DFT results

1. trigonal Ga5InN6 in No. 156: DSH+SOC calculated band gap 2.14 eV
2. tetragonal RhSn2 in No. 140: AM05 calculated band gap 0.00 eV; vs experimental value: band gap 0 eV (C16, a metal, no gap)
3. tetragonal MgAg2GeSe4 in No. 82, +1.6% uniaxial strain along [100], other dimensions held: r²SCAN+D3(BJ)-ATM calculated band gap 0.99 eV
4. tetragonal AgZnVO4 in No. 82, -0.8% biaxial strain in the (100) plane: HISS calculated band gap 4.76 eV
5. trigonal Ba3FeBi2O9 in No. 164, +2.25% shear strain between [11-20] and [1-100]: HISS calculated band gap 0.00 eV
6. cubic germania in No. 205: DFT (PBEsol) calculated band gap 1.14 eV; vs experimental value: GeO2 (rutile, P42/mnm): band gap 4.68 eV (10 K, optical absorption)
7. tetragonal YAlO2S in No. 99: HISS calculated band gap 5.41 eV
8. TiSnO4 in I41md: r²SCAN+D3(BJ) calculated band gap 2.21 eV
9. tetragonal AuInGeO4 in No. 82, on the lattice of AgInGeO4: DFT (PBEsol) calculated band gap 0.00 eV
10. rhombohedral Ge3C in No. 166, on the lattice of Si3C: HSE06 hybrid DFT calculated band gap 0.00 eV
11. rhombohedral BaCuZnAl in No. 160: MS2 calculated band gap 0.00 eV
12. Ba2SrNb2O8 in R-3m: HSE06 hybrid DFT calculated band gap 5.96 eV
13. tetragonal Hf2Mo in No. 139, on the lattice of Ti2Mo: WC calculated band gap 0.00 eV
14. NiCu2Sn4 in C2/m: r2SCAN meta-GGA calculated band gap 0.00 eV
15. ZnCdSn3O8 in Cm, +0.5% uniaxial strain along [010]: DFT (PBEsol) calculated band gap 1.22 eV
16. tetragonal Au4Ag2ZnCd in No. 139, +2% uniaxial strain along [110]: LDA (VWN) calculated band gap 0.00 eV
17. tetragonal IrNiCu in No. 107, on the lattice of CoNiCu: HSE06 hybrid DFT calculated band gap 0.00 eV
18. tetragonal Sr2ZrO3F2 in No. 129: DFT (PBEsol) calculated band gap 3.64 eV
19. monoclinic NbWCN in No. 6: HSE06 hybrid DFT calculated band gap 0.00 eV
20. CaLaAu4 in Imm2: LDA (VWN) calculated band gap 0.00 eV
21. GeHf3O8 in P2/m: r²SCAN+rVV10 calculated band gap 3.15 eV
22. cubic platinum pernitride in No. 205, +1.6% biaxial strain in the (001) plane: DFT (PBEsol) calculated band gap 1.32 eV
23. monoclinic Hf4TeSe3 in No. 5: HSE06 hybrid DFT calculated band gap 0.00 eV
24. trigonal Ga2AlAs3 in No. 156, on the lattice of Ga2AlP3: r²SCAN0 calculated band gap 2.69 eV